vdW-DF-cx run on rhombohedral Ge1 O3 Sn1 (R-3) finished: volume = 14.8 Å³ per atom
r²SCAN run on LiSnSb (R3m) finished: volume = 26.8 Å³ per atom
r²SCAN run on InSe (I-42d) finished: volume = 30.9 Å³ per atom
r2SCAN+rVV10 run on monoclinic Cl6 Li2 Ti1 (C2/m) finished: volume = 21.1 Å³ per atom
r²SCAN run on tetragonal Al1 B2 Nb2 (P4/mbm) finished: volume = 11.9 Å³ per atom
r²SCAN run on tetragonal Ir3 Sc2 Ti1 Zr4 (P4/mbm) finished: volume = 20.4 Å³ per atom
r2SCAN+rVV10 run on orthorhombic Br4 In1 Na2 Tl1 (Amm2) finished: volume = 29.6 Å³ per atom
r2SCAN+rVV10 run on tetragonal Lu2 O2 Pb1 (I4/mmm) finished: volume = 19.0 Å³ per atom
r²SCAN run on orthorhombic Al1 Ge1 La1 Se4 (Ama2) finished: volume = 27.1 Å³ per atom
PBEsol run on orthorhombic K1 Nb3 O7 (Pmmm) finished: volume = 12.1 Å³ per atom
r²SCAN run on monoclinic As2 Ba3 O5 Sc2 (C2/m) finished: volume = 19.5 Å³ per atom
r2SCAN+rVV10 run on orthorhombic H2 O2 Sn1 (Fdd2) finished: volume = 11.9 Å³ per atom
r²SCAN run on hexagonal Lu1 Pd1 Sn1 (P-62m) finished: volume = 20.8 Å³ per atom
r²SCAN run on LaPd5 (P6/mmm) finished: volume = 18.4 Å³ per atom; vs experiment: volume 17.97 Å³/atom (diffraction)
HSE06 run on trigonal Al1 Ge1 O6 Sb1 (P312) finished: volume = 9.6 Å³ per atom
PBE run on rhombohedral In4 Mg1 P4 Sr1 (R-3m) finished: volume = 25.2 Å³ per atom